DFT results

Crystal & Space group & Case & measured & Functional & Remark & Result \\
\hline
C16H22N2O4S & P1 & P = 2 GPa & - & optB88-vdW & - & calculated band-gap energy 1.42 eV \\
ordered BeGeP1.5As0.5 & C2 & - & - & PET-MAD-S 1.6 (machine-learned potential) & - & polycrystalline shear modulus in the Voigt-Reuss-Hill approximation 59.43 GPa; isotropic Young's modulus in the Voigt–Reuss–Hill (VRH) scheme 142.6 GPa; ν_VRH 0.200; isotropic aggregate V_P 6.465 km s⁻¹; polycrystalline transverse sound velocity 3.960 km s⁻¹; Debye temperature Θ_D from the average sound velocity 495.4 K \\
Co1 K2 Pd2 S4 & Fmmm & antiferromagnetic order between adjacent (100) planes & - & r²SCAN & - & calculated band-gap energy 0.65 eV \\
Mg1 Pb4 Se3 Te2 & R-3m & - & - & PBE0 & - & calculated minimum direct energy gap 1.661 eV \\
stannite copper zinc germanium sulfide & I-42m & [001], [100] shear strain component = +3% & unstrained Cu2ZnGeS4 (stannite, I-42m): band gap 2.25 eV (300 K, direct) & HSE06 & - & calculated band-gap energy 1.67 eV \\
Co7 Sn1 & Fm-3m & ε = +2.4% along [110], all other strain components zero & - & PBEsol & - & density of electronic states g(E) within roughly 0.2 eV on either side of the Fermi level 1.358 states/eV per atom; near-E_F spin polarization -69.04 %; maximum spin magnetic moment on a single atom 1.705 Bohr magnetons; magnetocrystalline anisotropy per atom (positive favours an easy axis over an easy plane) -0.003 meV/atom; magnetocrystalline anisotropy energy per unit volume (positive values favor an easy axis) -0.047 MJ/m³; orbital contribution to the magnetic moment of the most magnetic element 0.075 Bohr magnetons \\
Al4 Co8 Hf1 Nb3 & Pm-3m & - & - & AM05 & - & net magnetization 0.42 Bohr magnetons per atom \\
Cu1 Ni4 Pt3 & I4/mmm & P = 15 GPa & - & HISS & doubtful & net magnetization 0.51 Bohr magnetons per atom \\
Si6 V2 W1 & C222 & under uniaxial strain of +2% in the [001] direction & - & r²SCAN & - & V/N 13.0 A^3/atom \\
Cu1 S2 Y1 & R-3m & - & Cu1 S2 Y1 (Pnma): volume 21.06 Å³/atom (diffraction) & HSE06 & - & V/N 25.5 A^3/atom \\
Ga2Al4P3Sb3 & P-4m2 & - & - & HSE12s & - & calculated minimum direct energy gap 1.092 eV; direction-averaged hole mass m_h (harmonic mean) 0.222 m₀ \\
Ge1 W1 Zr1 & P4/nmm & - & - & MACE-MPA-0 (machine-learned potential) & without LO-TO splitting & ω_max(Γ) 239 cm^-1 \\